Calculations on B1 barium sulphide with PBEsol (remark: without LO-TO splitting) yield a highest phonon wavenumber at q = 0 (without LO–TO splitting) of 145 cm⁻¹. When it is measured, the highest zone-centre phonon is 150 cm⁻¹ (infrared reflection TO mode).
With GLLB-SC, we obtain for orthorhombic SnSr₂S₄ (Ama2, no. 40) (under uniaxial strain of +2% in the [100] direction, other dimensions fixed) a hole conductivity effective mass (directional harmonic mean) of 1.463 m_0.
With PBE+D3(BJ), we obtain for Mg6N2PSb (P4/mmm) (remark: doubtful) an average electron effective mass of 0.24 m_0.
Calculations on face-centered cubic elemental silver with rev-vdW-DF2 yield a DOS within ~0.2 eV of E_F of 0.268 states/eV per atom, an average electron speed at the Fermi level of 14.11 10⁵ m/s, a directionally averaged bare plasma frequency of 9.142 eV and a ⟨ρλ⟩ (orientational average) of 8.478 10⁻¹⁶ Ω m². Measurements on Ag (Fm-3m) find a plasma energy of 8.81 eV.
Calculations on orthorhombic MoW₃Se₈ (Imm2, no. 44) (ε_biax = +2% in the (010) plane, all other strains zero) with PBE+D3(BJ) yield an energy relative to the unstrained structure of 10.84 meV/atom and a mean in-plane stress (negative in compression) of 4.315 GPa.
Calculations on bixbyite Al2O3 (Ia-3) with PBE yield a V/N of 9.0 Å^3/atom. In the lab, Al2O3 (R-3c) shows a volume of 8.47 Å³/atom (diffraction).
Calculations on orthorhombic CCoTS (Fmm2, no. 42) (+2% axial strain in the [010] direction) with PET-OMat-S (machine-learned potential) yield a V/N of 19.9 Å^3/atom. Measurements on unstrained Cu2CoSnS4 (I-42m) find a volume of 19.63 Å³/atom (diffraction).
With PBE, we obtain for monoclinic SnSi₃C₂Ge₂ (Cm, no. 8) an E_f of 0.31 eV/atom.
Calculations on trigonal SiGe (P-3m1, no. 164) (ε_biax = +2.4% in the (0001) plane, all other strains zero) with PET-OMat-S (machine-learned potential) yield a lowest q = 0 optical phonon frequency ν_opt (minus sign if imaginary) of 57.37 cm⁻¹.
With PBE, we obtain for SrZrO3 (P4mm) (at 6 GPa) a V/N of 14.1 Å^3/atom. Measurements on SrZrO3 (Pnma) at ambient pressure find a volume of 13.79 Å³/atom (diffraction).
With CHGNet 0.3.0 (machine-learned potential), we obtain for Zn4InScO7 (P63/mmc) (+1% biaxial strain in the (0001) plane) a V/N of 12.9 Å^3/atom.
With PBE, we obtain for orthorhombic ZnMgBa₄As₄ (I222, no. 23) a V/N of 32.1 Å^3/atom.
With r2SCAN, we obtain for trigonal Al₂B₄N₃As₃ (P3m1, no. 156) (at the lattice parameters of Al₂B₄N₃P₃) (remark: doubtful) a DOS within ~0.4 eV of E_F of 0.285 states/eV per atom.
Calculations on orthorhombic GaTiSb (Fdd2, no. 43) ([001], [010] shear strain component = +1.5%) with PBEsol yield a mean nearest-neighbour distance of 2.728 Å, a minimum first-shell distance around Ti of 2.716 Å and a first-shell Ti bond distance (max.) of 3.491 Å.
With PBE, we obtain for monoclinic Pt₃NiSi₄ (Pm, no. 6) (+2.4% biaxial strain parallel to (001)) a first-shell Ni bond distance (max.) of 2.891 Å and a strain along the (001) plane normal of -2.290 %.
Calculations on rhombohedral Al₄NP₃ (R3m, no. 160) with GFN1-xTB (tight binding) yield a V/N of 19.4 Å^3/atom.
Calculations on monoclinic AlGa₄InP₆ (Cm, no. 8) (+1.5% biaxial strain parallel to (100)) with PBEsol yield a hole conductivity effective mass (directional harmonic mean) of 0.259 m_0, an energy relative to the unstrained structure of 4.686 meV/atom and a mean in-plane stress (negative in compression) of 2.443 GPa.
With GFN1-xTB (tight binding), we obtain for an ultrathin sheet of MoSSe (+0.8% in-plane uniaxial strain perpendicular to the shortest lattice vector) a theoretical bandgap of 1.19 eV.
Calculations on fcc iridium (Fm-3m, no. 225) with optB88-vdW yield a DOS within ~0.2 eV of E_F of 0.991 states/eV per atom, an average electron speed at the Fermi level of 7.503 10⁵ m/s, a Voigt–Reuss–Hill shear modulus of 212.4 GPa, a VRH-averaged elastic modulus E of 528.1 GPa, an elastic stiffness c11 of 568.6 GPa and an elastic stiffness c12 of 229.3 GPa. Experiment gives it a shear modulus of 210 GPa (fcc, 293 K), a Young's modulus of 528 GPa (fcc), a C11 of 600 GPa (fcc, 298 K, adiabatic) and a C12 of 242 GPa (fcc, 298 K).
With PET-OMAD-S (machine-learned potential), we obtain for tetragonal AuPt (P4/mmm, no. 123) a ΔE vs. R-3m order of 37.79 meV/atom.
With PBEsol, we obtain for Nb4AsP3 (Pmm2) (+1% biaxial strain in the (001) plane) a V/N of 16.1 Å^3/atom.
Calculations on an ultrathin sheet of MoWS₄ (strained -1% along both in-plane axes) with Stillinger-Weber (force field) yield an energy relative to the unstrained structure of 2.582 meV/atom and a mean normal membrane stress (tension positive) of -1.517 N/m.
With PBE+U, we obtain for rhombohedral CoBe₂O₃F (R-3c, no. 167) a maximum atom-resolved spin moment of 3.000 μ_B.
Calculations on hexagonal AlInTe₃ (P6₃/mmc, no. 194) with PBE+D3(BJ) yield a V/N of 31.1 Å^3/atom.